Simulation summary

Compound; Space group; System; Functional; Remark; Bulk modulus B_0 [GPa]; experiment
CrNO4; #63; -; SevenNet-0 (machine-learned potential); doubtful: it relaxed to a cell whose proportions differ from the given one's by over 8%; 49; -
NbFeBi; #216; constrained to the NbFeSb lattice; GGA-PBEsol; -; 214; -
HfTaC2; #123; -; MACE-MPA-0 (machine-learned potential); -; 329; -
La3Pb; #221; -; PET-OMat-S (machine-learned potential); -; 40; -
ordered Hf0.5Ti0.5NbSi2; #160; -; MACE-MPA-0 (machine-learned potential); -; 122; -
L12 Pt3Zn; Pm-3m; -; PW91; -; 210; -
ordered Ge0.75Si0.25; #8; -; PET-OMat-S (machine-learned potential); -; 63; -
ordered Cs0.5Li0.5TaO3; #225; -; MACE-MPA-0+D3(BJ) (machine-learned potential); -; 184; -
L12 CdPt3; -; constrained to the MnPt3 lattice; GGA-PBE; -; 298; -
NaGaTe2; #140; constrained to the NaInTe2 lattice; PET-OMAD-S+D3(BJ) (machine-learned potential); -; 20; -
HfPtS4; #10; -; MACE-MPA-0+D3(BJ) (machine-learned potential); -; 50; -
ordered LiMnP0.25As0.75; #99; -; PET-OMat-S (machine-learned potential); -; 65; -
Sc3Y2N5; #139; -; PET-OMat-S+D3(BJ) (machine-learned potential); -; 180; -
Ge3S2Se; P2/m; -; PET-OMat-S (machine-learned potential); -; 61; -
tungsten triselenide; #191; -; PET-MAD-S 1.6 (machine-learned potential); -; 71; -
magnesium silicon nitride; #156; -; GGA-PBEsol; -; 159; MgSiN2 (Pna21): bulk modulus 184 GPa (powder)
PbSrTi2O6; #25; -; GGA-PBE; -; 59; -
Ga2AlN2Sb; #8; -; PET-MAD-S 1.6 (machine-learned potential); -; 108; -
Fe2PtNi9; #123; -; MACE-MPA-0 (machine-learned potential); -; 212; -
CdI2-type magnesium bromide; -; -; LDA; -; 25; -
Sn2SbBr; #187; constrained to the Sn2SbCl lattice; r²SCAN; doubtful: differences from other cells or methods may come from unequal k-meshes, smearings or other settings; 46; -
MgSc2HfO6; #164; -; MACE-MPA-0 (machine-learned potential); doubtful: it relaxed to a cell whose proportions differ from the given one's by over 8%; 117; -
PdFe; #187; -; GGA-PBEsol; -; 193; -
LiGaSTe; R3m; -; PET-MAD-S 1.6+D3(BJ) (machine-learned potential); -; 36; -